NiSe (P4_2/mmc, #131) (+1.5% uniaxial strain along [001]) was studied in DFT-r2SCAN, where its mean Fermi speed equals 1.527 10⁵ m/s, its strain energy per atom equals 1.395 meV atom⁻¹ and its σ_uniaxial (tensile > 0) equals 1.453 GPa.

B2 InTe was studied in DFT-PBEsol, where its mean Fermi speed equals 8.050 10⁵ m/s.

Within LAK, L21 Co2FeAl is found to have a mean Fermi speed of 5.808 10⁵ m/s and a maximum site-projected spin moment of 2.948 μ_B. Measurements on CoFe0.5Al0.5 (Pm-3m) find an ordered moment of 2.68 μB (film, 10 nm, for Fe, 300 K, XMCD sum rules).

Within DFT-PBE, Pt2O (P-3m1) is found to have a mean Fermi speed of 2.968 10⁵ m/s, a free-carrier plasma energy in the c direction of 1.386 eV, a ⟨ρλ⟩ (orientational average) of 51.77 10⁻¹⁶ Ω m², a basal-plane ρλ of 43.02 10⁻¹⁶ Ω m² and a ρλ along the c-axis of 87.19 10⁻¹⁶ Ω m².

Within DFT-r2SCAN, CoAgZn2 (P4/mmm, #123) (+0.5% biaxial strain in the (001) plane) is found to have a mean Fermi speed of 5.431 10⁵ m/s.

PdSe (P6_3/mmc, #194) (+2% uniaxial strain along [0001], other dimensions held) was studied in DFT-r2SCAN, where its mean Fermi speed equals 4.319 10⁵ m/s, its strain energy per atom equals 3.667 meV atom⁻¹ and its σ_uniaxial (tensile > 0) equals 3.170 GPa.

L12 Ni3Si was studied in vdW-DF-C09, where its mean Fermi speed equals 1.682 10⁵ m/s, its Voigt–Reuss–Hill shear modulus equals 110.4 GPa, its modulus of elasticity (Hill average) equals 285.6 GPa, its elastic constant C11 equals 330.4 GPa, its elastic constant C12 equals 179.7 GPa and its elastic constant C44 equals 142.7 GPa. In the lab, it shows a Young's modulus of 139.3 GPa.

Within DFT-PBEsol, Ti2SiGe (P-6m2) is found to have a mean Fermi speed of 3.048 10⁵ m/s.